Simulation summary

According to r2SCAN meta-GGA, Hg7S2Se2Te3 in R3m has an atomic volume of 31.1 Å^3/atom.
At the DFT (PBEsol) level, In2Sb2Al3As7 in R3m shows an atomic volume of 27.2 Å^3/atom.
At the AM05 level, Li2AgF3 in P-3m1 (at 6 GPa) shows an atomic volume of 9.5 Å^3/atom.
At the r2SCAN+D3(BJ) level, C14H14B2N2O12Pt in P-1 (pressure: 6 GPa) shows an atomic volume of 8.0 Å^3/atom. As measured, C14H14B2N2O12Pt (P-1) at ambient pressure has a volume of 9.90 Å³/atom (173 K, diffraction).
According to DFT (PBEsol), Ba2SrY3Ag3Sn3 in Imm2 ((100) plane strained biaxially by -2%) has an atomic volume of 27.6 Å^3/atom.
At the HSE06 hybrid DFT level, V3CrC4 in P4/mmm shows an atomic volume of 8.5 Å^3/atom.
According to HSE06+D3(BJ), selenium in R-3m (pressure: 8 GPa) has an atomic volume of 19.6 Å^3/atom. Experimentally, Se (P21/c) at ambient pressure has a volume of 30.28 Å³/atom (diffraction).
According to HSE06 hybrid DFT, Co7Ge3Si in P-6m2 (remark: doubtful) has an atomic volume of 12.5 Å^3/atom.
At the PET-OMat-S (machine-learned potential) level, KRbCd2Ru2Cl12 in C2 shows an atomic volume of 30.2 Å^3/atom.
According to r2SCAN meta-GGA, Pt2BiSbAs2 in P21 has an atomic volume of 21.1 Å^3/atom.
At the DFT (PBEsol) level, Mg3Cu4Ga in I4/mmm shows an atomic volume of 14.3 Å^3/atom.
According to MS2, MnAu2Sn in Fm-3m has an atomic volume of 18.0 Å^3/atom.
At the PET-MAD-S 1.6 (machine-learned potential) level, Mg2Fe2Ge2N in C2/m shows an atomic volume of 14.1 Å^3/atom.
At the DFT (PBEsol) level, Ti3TaCo4 in R-3m shows an atomic volume of 12.9 Å^3/atom.
According to rVV10, VReSe4 in Cm (at 4 GPa) has an atomic volume of 19.5 Å^3/atom.
According to OFR2, FeGaAl in I4mm (pressure: 8 GPa) has an atomic volume of 11.9 Å^3/atom.